Simulation summary

We ran DFT (r2SCAN) on CaGaGeH [P3m1, No. 156] and found that its lattice constant a is 4.114 Å and its lattice constant c is 4.774 Å. Measurements on it find a = 4.151, c = 4.8 Å (diffraction). When the neutral point defect V_Cd in BaCdPF [P4/nmm, No. 129] (32-atom cell, from the pure elements) is calculated with PET-OMat-S (machine-learned potential), the defect formation energy is 1.8 eV. When the neutral point defect P_Ga (site 2 of 3) in Ga₆P₃Sb₂As [P1, No. 1] (48-atom cell) is calculated with DFT (r2SCAN), the mean outward shift of the defect site's first shell of neighbours is 0.034 Å and the largest shift of a host atom is 0.264 Å. We ran RPBE on the (001) surface of RhSi [P21/c] (5.1 Å film) and found that its density of states within about 0.2 eV of the Fermi level is 0.452 states/eV per atom.